First-principles data

When SnAl2 (No. 164) is calculated with PBE+D3(BJ), the volume is 20 Å³/atom. When Li2HgGa2As (No. 156) is calculated with DFT-PBEsol, the computed band gap is 0.0 eV. When KPt2S3 (R-3m) is calculated with HSE06@PBE, the computed smallest direct gap is 2.118 eV. When KCoNiIn9 (No. 187) (+1.2% biaxial strain in the (10-10) plane) is calculated with PET-MAD-S 1.6 (machine-learned potential), the energy relative to the unstrained cell is 1.818 meV/atom and the mean in-plane stress, positive in tension is 1.024 GPa. When KGaSiO4 (No. 173) is calculated with SevenNet-l3i5 (machine-learned potential) (remark: without LO-TO splitting), the top optical phonon is 1047 cm-1. We ran DFT-r2SCAN on cubic CsPbBr3 and found that its mean electron mass is 0.23 m_e. When rhombohedral Bi (No. 166) is calculated with DFT-PBE (remark: doubtful), the density of states within about 0.4 eV of the Fermi level is 0.161 states/eV per atom. We ran DFT-PBEsol on Hf3CoRu2B3 (No. 38) (-1% biaxial strain in the (100) plane) and found that its longest distance from Hf to its first shell of neighbours is 2.787 Å and its strain normal to the (100) plane is 0.867 %. When YGaAl4N6 (No. 8) is calculated with PET-OMAD-S+D3(BJ) (machine-learned potential), the shear modulus (Hill average) is 67.36 GPa, the Young's modulus (Hill average) is 179.4 GPa, the Poisson's ratio (Hill average) is 0.331, the longitudinal speed of sound in a polycrystal is 7.951 km/s, the transverse speed of sound in a polycrystal is 3.994 km/s and the elastic Debye temperature is 591.0 K. When Ca2Cu6P5 (No. 139) (-2% biaxial strain in the (001) plane) is calculated with AM05, the density of states within about 0.4 eV of the Fermi level is 0.223 states/eV per atom. We ran r2SCANh on Ce2BaSnO6 (No. 146) and found that its computed band gap is 2.5 eV. When HfSn3S2Se6 (No. 156) is calculated with SevenNet-l3i5+D3(BJ) (machine-learned potential), the volume is 25 Å³/atom. We ran DFT (LDA) on a two-dimensional crystal of SnSiSSe3 (remark: doubtful) and found that its work function is 5.8 eV. We ran PET-MAD-S 1.6 (machine-learned potential) on B2 AlPd and found that its shear modulus (Hill average) is 55.16 GPa, its Young's modulus (Hill average) is 147.3 GPa, its elastic constant C11 is 181.2 GPa, its elastic constant C12 is 132.5 GPa, its elastic constant C44 is 94.47 GPa and its Poisson's ratio (Hill average) is 0.335. We ran PBE+D3(BJ) on VW2NbS8 (No. 25) and found that its volume is 17 Å³/atom. When Hf2TiN3 (Immm) (-0.8% biaxial strain in the (001) plane) is calculated with DFT-PBE, the volume is 11 Å³/atom. When Li2PdAl (F-43m) is calculated with DFT-PBEsol, the density of states within about 0.2 eV of the Fermi level is 0.367 states/eV per atom and the mean Fermi velocity is 8.446 10⁵ m/s. We ran WC on Hf4Ta3 (Imm2) (at 12 GPa) and found that its density of states within about 0.2 eV of the Fermi level is 1.178 states/eV per atom. We ran DFT-PBEsol on CaSnBi2 (No. 123) (remark: doubtful) and found that its mean Fermi velocity is 7.887 10⁵ m/s. When rhombohedral NaAsF6 (R-3) is calculated with DFT (LDA) (remark: doubtful: the cell is unstable against strain in DFT), the shear modulus (Hill average) is 14.11 GPa, the Young's modulus (Hill average) is 37.98 GPa, the elastic constant C11 is 56.43 GPa, the elastic constant C12 is 32.73 GPa, the elastic constant C13 is 28.05 GPa and the elastic constant C33 is 81.99 GPa. We ran SevenNet-l3i5 (machine-learned potential) on GeSi4 (No. 12) (+2% uniaxial strain along [010]) and found that its volume is 21 Å³/atom. When Ag4ClI3 (P3m1) is calculated with HSE06@PBE, the computed smallest direct gap is 2.043 eV. We ran DFT-PBE on InGaNAs (No. 156) (+2.4% biaxial strain in the (0001) plane) and found that its computed band gap is 0.0 eV. When TiVO4 (P21/m) (-4.5% biaxial strain in the (100) plane, other dimensions held) is calculated with DFT-PBE, the net moment is 0.2 μB/atom. We ran PBE+U on LiMn5O7F (R3m) and found that its energy of formation is -2.1 eV/atom. We ran MACE-MPA-0 (machine-learned potential) on InGa2AlO6 (No. 146) (-4.5% biaxial strain in the (0001) plane, other dimensions held) and found that its energy relative to the unstrained cell is 72.34 meV/atom and its mean in-plane stress, positive in tension is -27.73 GPa. We ran DFT-PBEsol on cadmoselite (CdSe) and found that its lattice constant a is 4.308 Å, its lattice constant c is 7.031 Å, its density is 5.625 g/cm³ and its mean distance to the nearest neighbour is 2.636 Å. When CdSe (P63mc) is measured, a = 4.298, c = 7.002 Å (wurtzite, 298 K, X-ray diffraction) and the density is 5.655 g/cm³ (hexagonal, single crystal, 298 K). We ran TPSS on Ba2AgSb (Fm-3m) (+3% biaxial strain in the (001) plane) and found that its volume is 38 Å³/atom. We ran DFT-HSE06 on B20 RuGe (P213) (-1% biaxial strain in the (111) plane) (remark: doubtful: the step to a band edge, which was taken from another method's bands, may not hold here) and found that its computed smallest direct gap is 0.647 eV. As measured, unstrained RuGe (B20 cubic, P213) has a band gap of 0.15 eV (ceramic, electrical resistivity). When B2 PdCu is calculated with DFT-PBEsol (remark: without LO-TO splitting), the top optical phonon is 223 cm-1. We ran DFT (LDA) on NaCu2 (No. 227) and found that its lowest optical phonon at the zone centre (negative if imaginary) is 129.2 cm⁻¹. We ran DFT-PBEsol on HfAgTeSe (No. 160) (at 8 GPa) and found that its volume is 21 Å³/atom.